First-principles data

ordered In0.5Ga0.5Te (I4/mcm), (101) facet, 5.2 Å film | HISS | theoretical E_g: 0.87 eV
Zr4PtAg (P4/mmm) | HSE06 hybrid DFT | theoretical E_g: 0.00 eV
MgGaAlSe2S2 (C2) | HLE17 | theoretical E_g: 3.08 eV
In3GaNAs3 (Cm), (010) facet, 6.0 Å film | HSE06 hybrid DFT | theoretical E_g: 1.20 eV
Sr2ScNbO6 (P21/c), (010) facet, 11.4 Å film | HSE06 hybrid DFT | theoretical E_g: 4.48 eV
AuIn (P63/mmc), (10-10) surface, 11.2 Å film | HSE06 hybrid DFT | theoretical E_g: 0.00 eV; vs measured: bulk AuIn (phase not stated): band gap 0 eV (a metal, no gap)
Y2IrIn (P4/mmm), (110) facet, 4.9 Å film | HISS | theoretical E_g: 0.00 eV
ordered Ir2Si0.25Ge0.75 (Pm) | HSEsol+SOC | theoretical E_g: 0.00 eV
CaYPt2 (Amm2) | HSE12s | theoretical E_g: 0.00 eV
AuPb3 (I-42m) | HSE12s | theoretical E_g: 0.00 eV; vs measured: band gap 0 eV (a metal, no gap)
Ag2PdCoF6 (P-1), (110) facet, 6.4 Å film | HSEsol | theoretical E_g: 2.02 eV
FeCo3Ga2 (P4/mmm), (110) surface, 4.0 Å film | PBEsol+SOC | theoretical E_g: 0.00 eV
Pd7BiTe2 (I4/mmm), (100) facet, 4.3 Å film | HSE06 hybrid DFT | theoretical E_g: 0.00 eV
ordered W0.75Mo0.25 (P4/nmm), (100) facet, 7.9 Å film | HSE06 hybrid DFT | theoretical E_g: 0.00 eV
BaCaZn (C2/m), (010) facet, 4.4 Å film | HSE06 hybrid DFT | theoretical E_g: 0.00 eV
CdSn2S3 (I4/mmm) | TM | theoretical E_g: 0.00 eV